With r²SCAN+SOC, we obtain for hcp lanthanum metal (space group P6₃/mmc) (at 4 GPa) a volume of 32.8 Å^3/atom. As measured, La (Fm-3m) at ambient pressure has a volume of 37.13 Å³/atom (diffraction).
With GFN1-xTB (tight binding), we obtain for cubic aluminium phosphide (at 6 GPa) a volume of 20.0 Å^3/atom.
Calculations on indium(III) antimonide with GGA-PBE yield a volume of 36.1 Å^3/atom. Measurements on it find a volume of 33.85 Å³/atom (diffraction).
With EAM (force field), we obtain for CsCl-type MgPd (space group Pm-3m) (+1% biaxial strain in the (001) plane) a volume of 17.9 Å^3/atom. In the lab, unstrained MgPd (Pm-3m) shows a volume of 15.19 Å³/atom (diffraction).
Calculations on CuAl₄ (space group I4/mmm) with r²SCAN yield a volume of 14.8 Å^3/atom.
Calculations on beta-lithium aluminide (space group Fd-3m) with r²SCAN yield a volume of 15.9 Å^3/atom.
With PBE+D3(BJ), we obtain for fcc Ca (space group Fm-3m) (-4.5% biaxial strain in the (001) plane) a volume of 38.5 Å^3/atom. Experimentally, unstrained Ca (Fm-3m) has a volume of 43.93 Å³/atom (298 K, diffraction).
Calculations on B2 cobalt monoaluminide (+1% uniaxial strain along [001]) with GGA-PBEsol yield a volume of 11.3 Å^3/atom.
Calculations on CuTaW₂ (space group P4mm) with GGA-PBE yield a volume of 15.6 Å^3/atom.
With GFN1-xTB (tight binding), we obtain for GeSi3 (space group P-4m2) (+1.2% biaxial strain in the (110) plane) a volume of 22.8 Å^3/atom.
With MACE-MPA-0+D3(BJ) (machine-learned potential), we obtain for α-MgH2 (space group P42/mnm) (at 2.5 GPa) a volume of 9.3 Å^3/atom. Measurements on MgH2 (P42/mnm) at ambient pressure find a volume of 10.27 Å³/atom (diffraction).
Calculations on half-Heusler HfNiSi (at 2 GPa) with r²SCAN yield a volume of 15.7 Å^3/atom.
Calculations on aluminium (at 3 GPa) with EAM (force field) yield a volume of 16.0 Å^3/atom. When Al (Fm-3m) at ambient pressure is measured, the volume is 16.41 Å³/atom (diffraction).
With GGA-PBEsol, we obtain for WRuSi (space group F-43m) a volume of 16.0 Å^3/atom.
With GGA-PBEsol, we obtain for TiTa₂ (space group Cmcm) a volume of 17.2 Å^3/atom.
Calculations on InAl3Sb2As2 (space group P-4m2) with PET-OMAD-S (machine-learned potential) yield a volume of 27.3 Å^3/atom.
With PET-OMat-S (machine-learned potential), we obtain for niccolite (nickel monoarsenide) (+1% biaxial strain in the (0001) plane) a volume of 14.5 Å^3/atom. When unstrained NiAs (P63/mmc) is measured, the volume is 14.07 Å³/atom (diffraction).
With Stillinger-Weber (force field), we obtain for zinc(II) selenide a volume of 22.8 Å^3/atom. When it is measured, the volume is 22.55 Å³/atom (diffraction).
Calculations on Ga3As2Sb (space group I-4m2) with GGA-PBEsol yield a volume of 24.6 Å^3/atom.
Calculations on 2H-tin(IV) sulfide (+1% biaxial strain in the (0001) plane) with r²SCAN+D3(BJ) yield a volume of 23.2 Å^3/atom.
Calculations on YTlSe2 (space group R-3m) with GGA-PBEsol yield a volume of 27.8 Å^3/atom.
With r²SCAN, we obtain for niobium metal (-1% uniaxial strain along [110]) a volume of 18.0 Å^3/atom. Experiment gives unstrained Nb (Im-3m) a volume of 17.98 Å³/atom (diffraction).
With rigid-ion Morse (force field), we obtain for dicopper oxide (space group Pn-3m) (+1% uniaxial strain along [001]) a volume of 13.0 Å^3/atom. Experimentally, unstrained Cu2O (Pn-3m) has a volume of 12.97 Å³/atom (diffraction).
With AM05, we obtain for cooperite (platinum monosulfide) (-2% biaxial strain in the (001) plane) a volume of 17.9 Å^3/atom. In experiments on unstrained PtS (P42/mmc), the volume is 18.36 Å³/atom (diffraction).